First-principles data

| Compound | Space group | Case | Method | Volume [Å³ per atom] | lab value |
|---|---|---|---|---|---|
| Sb2 Sr1 Zn2 | P-3m1, trigonal | -1.2% axial strain in the [1-100] direction | PET-MAD-S 1.6 (machine-learned potential) | 27 | unstrained Sb2 Sr1 Zn2 (P-3m1): volume = 27.06 Å³/atom (diffraction) |
| As1 Ga4 N1 P2 | P3m1, trigonal | P3m1 ordering, 10% unlike pairs | GFN1-xTB (tight binding) | 21 | - |
| NaInO2 | R-3m | -0.8% uniaxial strain along [1-100] | DFT-PBEsol | 12 | - |
| HfCo2NiGe2 | P-4m2 | - | DFT-PBEsol | 14 | - |